DFT results

With PBE+D3(BJ), we obtain for a freestanding sheet of vanadium(IV) sulfide (P-3m1, trigonal) (3 layers) a cleavage energy of 0.64 J/m2. With PBEsol+D3, we obtain for GeSiP2 (Cm) (remark: doubtful: it includes the strain energy of another functional's geometry) an energy of formation of -0.08 eV/atom. Calculations on a (100)-oriented surface of GeSiO4 (P-421m, tetragonal) (8.7 Å film) with GGA-PBE yield an ionization energy of 8.36 eV. With GGA-PBE, we obtain for orthorhombic osmium diboride (Pmmn, orthorhombic) a density of states within about 0.4 eV of the Fermi level of 0.221 states/eV per atom. Calculations on the (001) surface of MgHf2O5 (Cmcm) (15.5 Å film) with r²SCAN yield a mean distance to the nearest neighbour of 1.972 Å, a distance between the film's outermost nuclei of 14.49 Å and a shortest distance between two atoms of 1.832 Å. With GGA-PBEsol, we obtain for GeHfSiO6 (P2, monoclinic) an energy of formation of -2.62 eV/atom. With PET-MAD-S 1.6+D3(BJ) (machine-learned potential), we obtain for a (11-20)-oriented surface of wurtzite zinc monosulfide (P63mc, hexagonal) (5.7 Å film) a surface energy of 0.69 J/m2. Calculations on Al3InN4 (P-43m) with DFT-LDA (remark: doubtful: it includes the strain energy of another functional's geometry) yield an energy of mixing from InN and AlN in the F-43m structure of 48.90 meV/atom. With RPBE, we obtain for a (100)-oriented surface of GeSi5 (I-4m2, tetragonal) (7.8 Å film, hydrogen-capped) an electron affinity of 3.42 eV. With SevenNet-l3i5 (machine-learned potential), we obtain for TiMoN2 (P-3m1, trigonal) an elastic constant C44 of 59.19 GPa. With GGA-PBE, we obtain for the point defect Ge_As (next to 3 Bi) in Bi3As5 (R3m, rhombohedral) (10% Ge) a lattice constant a of 8.231 Å. With PW91, we obtain for the neutral point defect V_Ta in rock-salt tantalum(IV) carbide (32-atom cell, Ta-rich) (remark: doubtful: it includes the strain energy of another functional's geometry) a defect formation energy of 3.95 eV. With GGA-PBEsol, we obtain for Ag6AsPO8 (P23, cubic) a volume of 13.7 Å³/atom. With GGA-PBEsol, we obtain for TaGe2Sb (R3m, rhombohedral) an energy of formation of 0.17 eV/atom. Calculations on a freestanding sheet of Janus PtSSe (P3m1, trigonal) (3 layers) with GGA-PBEsol yield a work function of 5.60 eV. With GGA-PBEsol, we obtain for Se substituting for S in NbPbS2 (P63/mmc) (25% Se) (remark: doubtful) a density of states within about 0.4 eV of the Fermi level of 0.329 states/eV per atom. With GGA-PBE, we obtain for a (11-20)-oriented surface of BaHfSbBi (R3m, rhombohedral) (8.8 Å film) (remark: doubtful: the gap is so narrow that the bands may be crossed or inverted) a calculated smallest direct gap of 0.102 eV. With PBE+D3(BJ), we obtain for a (110)-oriented surface of SrAg2 (Imma, orthorhombic) (10.3 Å film) a density of states within about 0.2 eV of the Fermi level of 0.463 states/eV per atom. With r²SCAN, we obtain for CdInGaS4 (Ama2, orthorhombic) a volume of 24.8 Å³/atom. Measurements on CdInGaS4 (P3m1) find a volume of 24.13 Å³/atom (diffraction). With r²SCAN, we obtain for a (100)-oriented surface of strontium dichloride (Pnnm, orthorhombic) (13.2 Å film) an electron affinity of 2.08 eV. Calculations on the (0001) surface of trigonal Te (P3221) (21.9 Å film) with HSE yield a work function of 4.91 eV. Measurements on Te (P3121) find a work function of 4.7 eV (polycrystal, preferred literature value). Calculations on Sn2GeSi (P3m1, trigonal) with GGA-PBEsol yield an energy of formation of 0.12 eV/atom. Calculations on a freestanding sheet of yttrium monobromide (P-3m1, trigonal) (2 layers) with r2SCAN+D3(BJ) yield a cleavage energy of 0.24 J/m2. With GGA-PBE, we obtain for the point defect B_C (site 2 of 6) in HfSi5C6 (Pm, monoclinic) (1 in 12) a lattice constant a of 5.558 Å, a lattice constant b of 3.174 Å, a lattice constant c of 7.890 Å, a mean distance from the doped site to its 4 nearest neighbours of 1.999 Å and a change in volume per atom of 1.888 %. Calculations on a freestanding sheet of WSSe (R3m, rhombohedral) (2 layers) with SCAN (remark: doubtful) yield an electron affinity of 3.37 eV. Calculations on the neutral point defect Pt_Ge in TiPtGe (R3m, rhombohedral) (under -0.5% of biaxial strain in the (111) plane, 24-atom cell, from the pure elements) with SevenNet-0 (machine-learned potential) yield a defect formation energy of 0.72 eV. With GGA-PBE, we obtain for the (110) surface of Sc3Al2N5 (C2/m) (11.6 Å film) an ionization energy of 4.63 eV. Calculations on the (101) surface of Co2B (I4/mcm) (6.4 Å film) with GGA-PBEsol yield a work function of 4.82 eV. Calculations on the (110) surface of LiH (Fm-3m) (14.1 Å film) with GGA-PBE yield an ionization energy of 4.19 eV. With GGA-PBE, we obtain for a (11-20)-oriented surface of Mg2CdZnO4 (P3m1, trigonal) (5.0 Å film) (remark: doubtful: it includes the strain energy of another functional's geometry) a surface energy of 1.01 J/m2. Calculations on the point defect As_Se in pyrite-type palladium diselenide (1 in 16) with r2SCAN+rVV10 yield a density of states within about 0.4 eV of the Fermi level of 0.530 states/eV per atom. Calculations on a neutral F vacancy (next to 3 F, 2 Lu and 1 Y) in YLuF6 (P2/m) (32-atom cell, from the pure elements) with GGA-PBE (remark: doubtful: it includes the strain energy of another functional's geometry) yield a defect formation energy of 6.33 eV.